Q: What does DFT (r2SCAN) give for RuCu2H6 in Fm-3m, No. 225?
A: The net magnetic moment μ is 0.00 μ_B/atom.

Task: estimate the DFT (r2SCAN) result for BaPtGe in P2_13, No. 198.
Answer: atomic volume 26.1 Å^3/atom
In the lab, it shows a volume of 25.59 Å³/atom (diffraction).

Task: estimate the a fit to the RPA's screening (on r2SCAN's bands) result for ordered Rb0.25K0.75Cl in Im-3m, No. 229.
Answer: screening parameter 1.32 Å⁻¹

Task: estimate the DFT (r2SCAN) result for NiRuF8 in C2/m, No. 12.
Answer: E_form -1.85 eV/atom

Task: estimate the r2SCAN+rVV10 result for CsAlSiO4 in P6_3, No. 173.
Answer: mass density 3.74 g/cm^3, signed distance to the hull of all other phases (positive above) 22 meV atom⁻¹ and cohesive energy Ec 6.02 eV/atom

Q: What does DFT (r2SCAN) give for BaFeAsH in P4/nmm?
A: The computed minimum direct band gap is 0.56 eV.

Task: estimate the DFT (r2SCAN) result for Co3Rh4In in Im-3m, No. 229.
Answer: largest atomic magnetic moment 2.34 μB, μ0M 1.02 T, magnitude of the spin polarisation of the Fermi-level density of states 71 % and E(lowest non-FM order) − E(FM) 194 meV per magnetic atom

Q: What does r2SCAN+rVV10 give for CsBrCl2 in Pnma?
A: The atomic volume is 33.8 Å^3/atom.